r2SCAN meta-GGA predicts that K2CuAs (#63) has a formation energy of -0.5 eV per atom.
r2SCAN+rVV10 gives Pb2CdO2Cl2 (#12) a formation energy of -1.4 eV per atom.
r2SCAN meta-GGA predicts that MgTa4H6 (R-3m) has a formation energy of 0.0 eV per atom.
r2SCAN+rVV10 predicts that SrAu2 (#191) has a formation energy of -0.7 eV per atom.
r2SCAN meta-GGA gives PbTi(BO3)2 (#148) a formation energy of -2.6 eV per atom.
GGA-PBEsol predicts that RhZn2 (#63) has a formation energy of -0.4 eV per atom.
HSE06 hybrid DFT predicts that KLiTe (P4/nmm) has a formation energy of -1.2 eV per atom.
r2SCAN+rVV10 gives NaBBr4 (#88) a formation energy of -0.9 eV per atom.
r2SCAN meta-GGA gives CaLaAlO4 (#107) a formation energy of -3.5 eV per atom.
r2SCAN meta-GGA gives BaIn4P4 (#164) a formation energy of -0.6 eV per atom.
r2SCAN+rVV10 gives KCd2SbSe4 (#5) a formation energy of -0.7 eV per atom.
r2SCAN+rVV10 gives SnBrF (#62) a formation energy of -1.6 eV per atom.
r2SCAN meta-GGA gives KC3 (#164) a formation energy of 0.0 eV per atom.
r2SCAN+rVV10 predicts that NiSeI (#59) has a formation energy of -0.3 eV per atom.
r2SCAN meta-GGA predicts that LiBeAs (P4/nmm) has a formation energy of -0.6 eV per atom.
HSE06 hybrid DFT predicts that tetragonal PdO (P42/mmc) has a formation energy of -0.6 eV per atom. In experiments on it, the formation enthalpy is -121.01 kJ/mol (298 K, impedance dispersion analysis).
rev-vdW-DF2 gives CaBiBr2 (#164) a formation energy of -1.5 eV per atom.
r2SCAN+U gives Li2CuUO4 (#119) a formation energy of -2.4 eV per atom.
r2SCAN meta-GGA predicts that lithium monouranate (#55) has a formation energy of -2.9 eV per atom. Measurements on Li2UO4 (Pnma) find a formation enthalpy of -1968.2 kJ/mol (298.15 K, weighted average of two calorimetric cycles, solution calorimetry).
r2SCAN+rVV10 gives SrBi2O4 (R-3m) a formation energy of -1.8 eV per atom.
r2SCAN meta-GGA predicts that Ba7B16O31 (#5) has a formation energy of -2.8 eV per atom.
r2SCAN meta-GGA gives CaTm2S4 (#62) a formation energy of -2.4 eV per atom.
r2SCAN+rVV10 predicts that stannite Cu2CdSiTe4 (#121) has a formation energy of -0.2 eV per atom.
vdW-DF3-opt2 gives InSnSeBr (#31) a formation energy of -0.6 eV per atom.
r2SCAN meta-GGA predicts that W2CrB4 (#71) has a formation energy of -0.3 eV per atom.
r2SCAN meta-GGA predicts that Al2UO6 (#136) has a formation energy of -3.2 eV per atom.
r2SCAN meta-GGA gives hafnium zirconate (#6) a formation energy of -3.7 eV per atom.
r2SCAN meta-GGA predicts that ThAu2Si2 (#139) has a formation energy of -0.6 eV per atom.
r2SCAN meta-GGA gives RbTlBi2S4 (#166) a formation energy of -0.7 eV per atom.
r2SCAN+rVV10 gives potassium trichlorogermanate (#11) a formation energy of -1.5 eV per atom.
r2SCAN meta-GGA gives LiMg2AlS4 (Cmmm) a formation energy of -1.5 eV per atom.
r2SCAN+rVV10 gives KBF4 (Cmcm) a formation energy of -3.3 eV per atom. In the lab, KBF4 (Pnma) shows a formation enthalpy of -1884 kJ/mol (298 K, Kubaschewski's thermochemical tables).